Simulation summary

Within r²SCAN, Tl2SiF6 [Fm-3m] is found to have a bulk modulus of 26 GPa.
Within r²SCAN, CsCa3SiAs [P4/nmm] is found to have a bulk modulus of 26 GPa.
Ba2PbHfO6 [#225] was studied in r²SCAN, where its bulk modulus equals 147 GPa.
Ac3GeS2 [#51] was studied in r²SCAN, where its bulk modulus equals 64 GPa.
Ca4Bi4UO13 [#83] was studied in r2SCAN+rVV10, where its bulk modulus equals 40 GPa.
Within r²SCAN, BaPa2O6 [#62] is found to have a bulk modulus of 94 GPa.
Within GGA-PBEsol, rutile titanium dioxide is found to have a bulk modulus of 228 GPa. Experiment gives it a bulk modulus of 213.6 GPa (rutile, single crystal, 298 K, isothermal, ultrasonic).
Within r²SCAN, wurtz-stannite Ag2CdSiS4 is found to have a bulk modulus of 61 GPa.
Cs3Na2Ti8O18 [Cm] was studied in r²SCAN, where its bulk modulus equals 59 GPa.
Ti2AuC MAX phase was studied in r²SCAN, where its bulk modulus equals 172 GPa.
Li2Mg2Hf3N6 [#12] was studied in r²SCAN, where its bulk modulus equals 158 GPa.
Within r2SCAN+rVV10, Sr3Sc4Zn10 [P-6m2] is found to have a bulk modulus of 42 GPa.
Hf5Ge3 [P63/mcm] was studied in r²SCAN, where its bulk modulus equals 141 GPa.
Within r²SCAN, Mg2FeTi3N6 [C2/m] is found to have a bulk modulus of 230 GPa.
RuIrSb2Te2 [#14] was studied in r²SCAN, where its bulk modulus equals 120 GPa.
Within r²SCAN, PtIn [#198] is found to have a bulk modulus of 157 GPa.
Within r²SCAN, Ba3ZnO [#62] is found to have a bulk modulus of 31 GPa.
CuMg8Ni15O24 [#8] was studied in r2SCAN+U, where its bulk modulus equals 195 GPa.
Zr4As2O13 [#5] was studied in r²SCAN, where its bulk modulus equals 68 GPa.
Within r²SCAN, Rh6InAl4Sn [Immm] is found to have a bulk modulus of 192 GPa.
Nb3Ga [#123] was studied in r²SCAN, where its bulk modulus equals 170 GPa. Measurements on Nb3Ga (Pm-3n) find a bulk modulus of 198 GPa (powder).
NaTi3Ru3AlTe [I-4m2] was studied in GGA-PBEsol, where its bulk modulus equals 89 GPa.
Within r²SCAN, Ti7Co6Sn7 [#146] is found to have a bulk modulus of 117 GPa.
Within r²SCAN, MgCu2-type HfMo2 is found to have a bulk modulus of 205 GPa.
NiCr2O4 [R-3m] was studied in r2SCAN+U, where its bulk modulus equals 195 GPa. In experiments on NiCr2O4 (I41/amd), the bulk modulus is 183 GPa (powder, 300 K, synchrotron XRD in helium-loaded diamond-anvil cell).
Within r2SCAN+rVV10, Sn2(BF4)F3 [Pnma] is found to have a bulk modulus of 21 GPa.
BiGaO3 [#36] was studied in r²SCAN, where its bulk modulus equals 98 GPa.
Within r²SCAN, Ca3MgSnTe5 [#160] is found to have a bulk modulus of 42 GPa.
Hf2SiN4 [#227] was studied in r²SCAN, where its bulk modulus equals 251 GPa.
Within r2SCAN+rVV10, LiIn2Al2As3Se2 [I-4m2] is found to have a bulk modulus of 53 GPa.
Within r²SCAN, CsCoZr3SiS3 [#166] is found to have a bulk modulus of 90 GPa.
Within r²SCAN, potassium niobate [#2] is found to have a bulk modulus of 46 GPa. Measurements on KNbO3 (perovskite, Amm2) find a bulk modulus of 138 GPa.